Calculated properties

Na₂CdSiS₄ (I4̄, tetragonal); r²SCAN; electronic permittivity 3.98; lowest optical vibration at Γ 72 cm⁻¹; highest vibration at Γ, with the longitudinal shift 553 cm⁻¹; mean frequency of the polar vibrations 135 cm⁻¹
CsTlF2 (R-3m); r2SCAN+rVV10; computed least direct gap 4.09 eV
NaVWO₆ (R3, rhombohedral); r2SCAN+rVV10; volume 11.8 Å³/atom
Ra2Pt2Ag (Immm); anisotropic Eliashberg theory in PBEsol; superconducting temperature by anisotropic Eliashberg theory 0.0 K
Sb₂(AsO₄)(PO₄) (P2₁/m, monoclinic); DD-r2SCANH with spin-orbit coupling; excess of the least direct gap over the band gap by DD-r2SCANH 0.10 eV
lead fluorobromide (Pnma, orthorhombic); HSE; computed least direct gap 4.56 eV
Sc₂HfSe₄ (Cmmm, orthorhombic), oxygen in an interstitial position; r2SCAN+rVV10; binding energy of one added O atom 3.33 eV; volume that one added O atom takes up 11.2 Å³; change of the cell's net moment with one O atom added 0.00 μB
magnesium monohydride (Fm3̄m, cubic); GGA-PBE; volume 11.7 Å³/atom
post-perovskite CaRhO₃; GGA-PBEsol; volume 10.9 Å³/atom
PbAc2Th2O6 (I4/mmm), wavelength: 633, thickness: 200; GGA-PBEsol; yellowness b* -17; chroma C* 17; share of sunlight that a flat surface absorbs 64 %; transmittance of daylight through a film 200 nm thick 52 %; width of the hyperbolic range of photon energy 1.17 eV; contrast of the reflectance between polarisations at 633 nm 22 points
ScTiC₂ (R3̄m, rhombohedral); GGA-PBEsol; formation energy -0.56 eV/atom
RuAl3 (Pm-3n); the learned potential PET-MAD, at its own relaxed structure and not DFT's; volume in a learned potential, at its own relaxed structure 14.32 Å³ per atom; formation energy in a learned potential, at its own relaxed structures -0.455 eV per atom; energy above rivals in a learned potential, at its own relaxed structures 158 meV per atom
RhSn (P6/mmm, hexagonal); r²SCAN; formation energy -0.47 eV/atom
BaGaSn (P63mc); r2SCAN, from the Fermi surface; mean plasma frequency 3.10 eV
LaPdCd (P6̄2m, hexagonal); r²SCAN; plasma energy in r2SCAN 3.36 eV; resistivity at 300 K of a square wire 8 nm wide in r2SCAN 42.7 μΩ cm; phonon-limited resistivity at 77 K by Ziman's formula in r2SCAN 11.18 μΩ cm; rise of the phonon-limited resistivity with temperature at 300 K in r2SCAN 0.34 % per K; Drude lifetime of the electrons at 300 K 8.3 fs; ratio of the highest to the lowest resistivity by direction in r2SCAN 1.9
InAl₂AsTe₃ (Pmm2, orthorhombic); GGA-PBE; density 4.67 g/cm³; energy above competing phases 38 meV/atom; cohesive energy 3.15 eV/atom
Yb₃AuHg₂Cd₃ (P6̄2m, hexagonal); r²SCAN; net magnetic moment 0.00 μB/atom
ZnIn₂Br₄ (P2₁, monoclinic); r²SCAN; electronic permittivity 4.68
Cs₂Y₂W₃O₁₃ (Cmcm, orthorhombic), no spin; r²SCAN; formation energy -2.69 eV/atom
SiAsH (Pnma, orthorhombic); a calculation of effective masses (r2SCAN on HSE06+D3's structure, without spin-orbit coupling); hole mass in the lightest direction 0.61 mₑ; hole mass in the heaviest direction 1.62 mₑ; holes' distance to the next band at their edge 0.62 eV; electrons' least distance to the next band, among the states near their edge 0.00 eV; holes' least distance to the next band, among the states near their edge 0.53 eV
calcium iodide (Pbcn, orthorhombic); r2SCAN+rVV10; computed band gap 3.96 eV; vs measured: CaI2 (P-3m1): band gap 6.0 eV
Cs₂Nb₃Sn₅I (P6̄m2, hexagonal); r²SCAN; formation energy -0.39 eV/atom
Zr7Zn (P-6m2); GGA-PBEsol; phonon-limited resistivity at 300 K along the best direction 126.86 μΩ cm; ratio of the highest to the lowest resistivity by direction 1.15; phonon-limited resistivity at 77 K by Ziman's formula 24.50 μΩ cm; rise of the phonon-limited resistivity with temperature at 300 K 0.35 % per K; Drude lifetime of the electrons at 300 K 5.4 fs; plasma energy in PBEsol 2.61 eV
RbNbOCl4 (C2); HSE06+D3; computed least direct gap 3.82 eV; density 3.30 g/cm³; energy above competing phases 2 meV/atom
Eu2SnCl6 (P-62m); r2SCAN+rVV10 (remark: the magnetic order is undecided); net magnetic moment 1.56 μB/atom
Zr₂CN (R3̄m, rhombohedral); PBEsol, Reuss's bound at 300 K; Reuss bulk modulus at 300 K by PBEsol 245 GPa
demicheleite-(Cl) (BiSCl) (Pnma); HSE; computed least direct gap 2.64 eV; vs measured: band gap 1.89 eV (experimental value quoted from Springer Materials)
silver iodate (Pbca, orthorhombic), orbitals: Ag I O; r2SCAN+D4; exfoliation energy 42.0 meV/Å²; share of Ag s at the top of a free layer's filled states 1 %; share of Ag d at the top of a free layer's filled states 45 %; share of I s at the top of a free layer's filled states 3 %; share of I p at the top of a free layer's filled states 2 %; share of O s at the top of a free layer's filled states 0.0 %
LaPd₂Al₃ (P6/mmm, hexagonal); r²SCAN; highest vibration at Γ, without the longitudinal shift 397 cm⁻¹; lowest optical vibration 117 cm⁻¹; frequency of La in step with its own copies 115 cm⁻¹
YbPd₂Ge₂ (I4/mmm, tetragonal); phonons alone in PBEsol, at 300 K; mean free path of electrons at 300 K 4.2 nm
LaAcC₄ (C2/m, monoclinic); r²SCAN; net magnetic moment 0.00 μB/atom
perovskite neodymium scandate; r²SCAN (remark: 4f moments left out); net magnetic moment 0.00 μB/atom